## Sb1 Te3 Y4 in Cmmm
r2SCAN meta-GGA results
V/N: 29.5 Å³/atom

## Cl8 K2 Pd1 Zn2 in C2/m
PET-OMat-S (machine-learned potential) results
V/N: 32.5 Å³/atom

## MgScIn6 in P4/mmm
r2SCAN meta-GGA results
V/N: 23.4 Å³/atom

## Mo1 N2 Nb1 in R-3m
r2SCAN meta-GGA results
V/N: 10.4 Å³/atom

## Ge3 Mo2 Si3 Ti1 in C2, -1.2% uniaxial strain along [010]
PET-OMAD-S (machine-learned potential) results
V/N: 14.1 Å³/atom

## Cu2Ni3Sn2 in C2/m, +1.5% biaxial strain in the (001) plane
GGA-PBEsol results
V/N: 15.6 Å³/atom

## C16H6Cl2N4 in P21/c
rVV10 results
V/N: 11.1 Å³/atom
experiment: volume 11.69 Å³/atom (296 K, diffraction)

## Fe3Ge in Fm-3m
SCAN+rVV10 results
remark: doubtful
V/N: 11.6 Å³/atom
experiment: Fe3Ge (P63/mmc): volume 12.21 Å³/atom (diffraction)

## Mo1 S4 Sr1 in I41/amd
r2SCAN meta-GGA results
V/N: 29.1 Å³/atom

## Ge3 Hf1 O8 in P-1, P-1 order with 46% unlike pairs
HSE06 hybrid DFT results
V/N: 9.8 Å³/atom

## Li1 Pd2 Pt1 in P4/mmm
PET-OMat-S (machine-learned potential) results
V/N: 14.5 Å³/atom

## MnPd2Zn in Fm-3m
MACE-MPA-0 (machine-learned potential) results
V/N: 14.7 Å³/atom

## Ga5 Ir2 in C2/c, -1% uniaxial strain along [010]
HSE06 hybrid DFT results
V/N: 16.1 Å³/atom

## KVHFBr2 in Pmmm
SevenNet-0 (machine-learned potential) results
V/N: 22.7 Å³/atom

## Co1 F6 Sr1 in R-3m
r2SCAN+rVV10 results
V/N: 12.4 Å³/atom

## Al2 Rh2 Y1 in I4/mmm
vdW-DF-cx results
V/N: 17.5 Å³/atom

## In1 N1 Ti2 in R-3m
r2SCAN+rVV10 results
V/N: 14.2 Å³/atom

## Cl6 Mo1 in P-31m
r2SCAN+D3(BJ) results
V/N: 24.6 Å³/atom

## Ga1 P1 Rb1 in C2/m
PET-MAD-S 1.6 (machine-learned potential) results
V/N: 25.5 Å³/atom

## Lu3Co2Zn in P4/mmm
r2SCAN meta-GGA results
V/N: 18.7 Å³/atom

## MnP-type MoAs in Pnma, +1.5% uniaxial strain along [010]
HSE06 hybrid DFT results
V/N: 16.0 Å³/atom

## Zn3SSeTe in Imm2
Stillinger-Weber (force field) results
V/N: 23.8 Å³/atom

## AlSc7N8 in R-3m
GGA-PBEsol results
V/N: 10.8 Å³/atom

## C5 Sn4 in C2/m
GGA-PBEsol results
V/N: 14.6 Å³/atom